Calculated properties

According to GGA-PBEsol, cubic intermetallic YAu2Al (space group No. 225) (remark: without LO-TO splitting) has a highest-frequency Γ mode without LO–TO splitting of 198 cm⁻¹.
At the GGA-PBEsol level, tetragonal indium silicide InSi5 (space group No. 123) (remark: without LO-TO splitting) shows a highest-frequency Γ mode without LO–TO splitting of 356 cm⁻¹.
In the lab, PbO2 (P42/mnm) at ambient pressure shows a highest zone-centre phonon of 653 cm⁻¹ (Raman). According to SevenNet-0 (machine-learned potential), monoclinic lead oxide PbO2 (space group No. 12) (at 3 GPa) (remark: without LO-TO splitting) has a highest-frequency Γ mode without LO–TO splitting of 594 cm⁻¹.
At the HSE06 level, tetragonal In2Al2NAs3 (space group No. 115) (remark: without LO-TO splitting) shows a highest-frequency Γ mode without LO–TO splitting of 443 cm⁻¹.
According to EAM (force field), rhombohedral intermetallic Ta4W (space group No. 166) (-4.5% uniaxial strain along [11-20], other dimensions held) (remark: without LO-TO splitting) has a highest-frequency Γ mode without LO–TO splitting of 179 cm⁻¹.
According to HSE06+D3, HHgCl3 (space group P-1) (remark: without LO-TO splitting) has a highest-frequency Γ mode without LO–TO splitting of 2805 cm⁻¹.
At the HSE06 level, tetragonal K2Li2SeTe (space group No. 99) (+1.2% uniaxial strain along [110]) (remark: without LO-TO splitting) shows a highest-frequency Γ mode without LO–TO splitting of 347 cm⁻¹.
According to HSE06, rhombohedral Mg2Cd3SeTe4 (space group No. 160) (+1.6% biaxial strain in the (10-10) plane) (remark: without LO-TO splitting) has a highest-frequency Γ mode without LO–TO splitting of 293 cm⁻¹.
At the LDA level, orthorhombic yttrium nickel boride YNiB2 (space group No. 38) (+2.25% uniaxial strain along [100]) (remark: without LO-TO splitting) shows a highest-frequency Γ mode without LO–TO splitting of 1034 cm⁻¹.
At the r²SCAN level, monoclinic ZrMo2O8 (space group No. 15) (-1.6% uniaxial strain along [010]) (remark: without LO-TO splitting) shows a highest-frequency Γ mode without LO–TO splitting of 1023 cm⁻¹.
According to PET-OMat-S (machine-learned potential), Y4Au3Li (space group P4/mmm) (+1.2% biaxial strain in the (001) plane) (remark: without LO-TO splitting) has a highest-frequency Γ mode without LO–TO splitting of 319 cm⁻¹.
According to r2SCAN+rVV10, tetragonal thallium copper sulfide TlCuS (space group No. 129) (remark: without LO-TO splitting) has a highest-frequency Γ mode without LO–TO splitting of 274 cm⁻¹.
According to HSE06, CsCl-type LaCd (remark: without LO-TO splitting) has a highest-frequency Γ mode without LO–TO splitting of 98 cm⁻¹.
According to GGA-PBEsol, hexagonal MnCoGe (+1.5% uniaxial strain along [11-20]) (remark: without LO-TO splitting) has a highest-frequency Γ mode without LO–TO splitting of 299 cm⁻¹.
At the PET-MAD-S 1.6 (machine-learned potential) level, tetragonal molybdenum aluminum carbide MoAlC (space group No. 129) (remark: without LO-TO splitting) shows a highest-frequency Γ mode without LO–TO splitting of 590 cm⁻¹.
At the r²SCAN level, trigonal TaSi2C3 (space group No. 156) (-1% uniaxial strain along [0001]) (remark: without LO-TO splitting) shows a highest-frequency Γ mode without LO–TO splitting of 817 cm⁻¹.
At the r²SCAN level, tetragonal Cs4Li4Te3S (space group No. 107) (remark: without LO-TO splitting) shows a highest-frequency Γ mode without LO–TO splitting of 333 cm⁻¹.
At the PET-OMAD-S+D3(BJ) (machine-learned potential) level, monoclinic lithium scandium bromide LiScBr4 (space group No. 10) (remark: without LO-TO splitting) shows a highest-frequency Γ mode without LO–TO splitting of 332 cm⁻¹.
At the r²SCAN level, tetragonal In2Ga2BAs5 (space group No. 119) (remark: without LO-TO splitting) shows a highest-frequency Γ mode without LO–TO splitting of 551 cm⁻¹.
In the lab, unstrained SiO2 (P42/mnm) shows a highest zone-centre phonon of 966.2 cm⁻¹ (Raman). According to Vashishta (force field), hexagonal SiO2 (space group No. 182) (+2.4% uniaxial strain along [0001], other dimensions held) (remark: without LO-TO splitting) has a highest-frequency Γ mode without LO–TO splitting of 565 cm⁻¹.
At the SevenNet-0 (machine-learned potential) level, trigonal PbSWO6 (space group No. 143) (on the lattice of BaSWO6) (remark: doubtful: it relaxed to a cell whose proportions differ from the given one's by over 8%; without LO-TO splitting) shows a highest-frequency Γ mode without LO–TO splitting of 887 cm⁻¹.
According to GGA-PBEsol, BaOsO3 (space group Pm-3m) (at 12 GPa) (remark: without LO-TO splitting) has a highest-frequency Γ mode without LO–TO splitting of 693 cm⁻¹.
According to HSE06, tetragonal intermetallic RuRh4Ti5 (space group No. 123) (remark: without LO-TO splitting) has a highest-frequency Γ mode without LO–TO splitting of 313 cm⁻¹.
At the PET-MAD-S 1.6 (machine-learned potential) level, hexagonal intermetallic NbIrZn (space group No. 187) (remark: without LO-TO splitting) shows a highest-frequency Γ mode without LO–TO splitting of 244 cm⁻¹.